Simulation summary

Q: What does PET-MAD-S 1.6 (machine-learned potential) give for SbGaPAs in R3m (remark: without LO-TO splitting)?
A: The highest-frequency Γ mode without LO–TO splitting is 392 cm⁻¹.

Task: estimate the HSE06 result for CaCd2P2 in P-3m1 (at 3 GPa).
Answer: theoretical min. direct gap 1.819 eV
When CaCd2P2 (P-3m1) at ambient pressure is measured, the band gap is 1.58 eV (powder, photoluminescence).

Task: estimate the PBE result for ScBiAl2O6 in R3 (+0.8% uniaxial strain along [0001]).
Answer: average lateral strain -0.117 %

Q: What does PBE0 give for YScN2 in P4/mmm (+1.6% uniaxial strain along [110])?
A: The theoretical min. direct gap is 1.692 eV.

Task: estimate the LDA result for Li2InN in Cmcm (remark: doubtful: it relaxed to a cell whose proportions differ from the given one's by over 8%).
Answer: density of electronic states g(E) within roughly 0.2 eV on either side of the Fermi level 0.190 states/eV per atom

Q: What does r2SCAN give for Cd3SSe2 in Cm (-1% uniaxial strain along [001])?
A: The mean atomic volume is 27.6 A^3/atom.

Task: estimate the PBEsol result for Nb4VC5 in R-3m (-1% biaxial strain in the (11-20) plane).
Answer: mean atomic volume 10.4 A^3/atom

Task: estimate the WC+SOC result for Si in Pm-3m (at 10 GPa).
Answer: density of electronic states g(E) within roughly 0.2 eV on either side of the Fermi level 0.397 states/eV per atom and mean carrier speed at the Fermi energy 13.20 10⁵ m/s

Task: estimate the PBE+D3(BJ) result for ordered Ga0.5Al0.5As0.5Sb0.5 in P3m1 (+1.6% uniaxial strain along [0001]).
Answer: ΔE vs. the undeformed cell 2.415 meV per atom and uniaxial tensile stress (negative in compression) 1.880 GPa

Q: What does PBE give for VHI in P63/mmc (at 8 GPa)?
A: The density of electronic states g(E) within roughly 0.2 eV on either side of the Fermi level is 1.040 states/eV per atom, the DOS spin polarization near EF is 100 % and the max. atomic spin moment ms is 2.407 μ_B.

Task: estimate the GW (G0W0@LDA) result for ordered In0.5Al0.5P0.5Sb0.5 in Pmm2 (-1% uniaxial strain along [001]).
Answer: theoretical min. direct gap 0.555 eV

Q: What does PBE+D3(BJ) give for Tl2Ga2SSe3 in P3m1?
A: The mass density is 6.346 g/cm^3, the avg. NN distance rNN is 2.574 Å, the a-axis length is 3.901 Å, the c-axis lattice parameter is 16.22 Å and the mean distance between the thallium site and the 4 closest atoms is 2.719 Å.

Q: What does PBE give for CoPdNi in P3m1 (-2% biaxial strain in the (11-20) plane)?
A: The strain component in the direction normal to (11-20) is 1.790 %.

Q: What does PBEsol give for Si4C3Ge in Amm2?
A: The E_f is 0.18 eV per atom.

Q: What does HSE06@PBE give for WSSe in P-3m1?
A: The theoretical bandgap energy is 1.16 eV.
In experiments on WSSe (P3m1), the optical gap is 1.89 eV (film, 1 layer, 4 K, reflectance contrast and photoluminescence).

Task: estimate the PBE result for Au4V2O7 in P-3m1.
Answer: lowest Γ-point phonon frequency excluding acoustic modes (imaginary reported as negative) -253.5 cm⁻¹

Q: What does SCAN give for PtPdGe2 in Pmn21 (at 2.5 GPa)?
A: The density of electronic states g(E) within roughly 0.2 eV on either side of the Fermi level is 0.247 states/eV per atom.

Q: What does PBE give for rutile VO2 in P42/mnm?
A: The mean atomic volume is 10.0 A^3/atom.
Experimentally, it has a volume of 9.77 Å³/atom (diffraction).

Q: What does PBEsol give for a two-dimensional structure of InSe (-1.5% biaxial strain in its plane)?
A: The avg. NN distance rNN is 2.627 Å, the distance between the outermost atomic planes is 5.411 Å, the min. In–1NN distance is 2.627 Å and the first-shell In bond distance (max.) is 2.774 Å.

Task: estimate the PBE result for ordered Mg0.75Cd0.25CuO2 in Amm2.
Answer: density of electronic states g(E) within roughly 0.4 eV on either side of the Fermi level 0.291 states/eV per atom

Task: estimate the LDA result for CaSn2CdO4 in Pm.
Answer: a-axis length 5.064 Å, unit-cell parameter b 3.666 Å, c-axis lattice parameter 7.703 Å, mass density 5.421 g/cm^3, avg. NN distance rNN 2.124 Å and lattice parameter β (conventional cell) 103.5 °

Q: What does PBE give for HfTiN2 in P4/mmm (+1.5% shear strain between [110] and [001])?
A: The density of electronic states g(E) within roughly 0.4 eV on either side of the Fermi level is 0.385 states/eV per atom, the ΔE vs. the undeformed cell is 1.083 meV per atom and the shearing stress is 2.124 GPa.

Task: estimate the PBE result for CrCdSTe in P3m1 (on the lattice of CrMnSTe).
Answer: magnetic moment 0.61 μB per atom

Task: estimate the PET-OMat-S (machine-learned potential) result for cubic perovskite CsGeCl3.
Answer: mean atomic volume 30.6 A^3/atom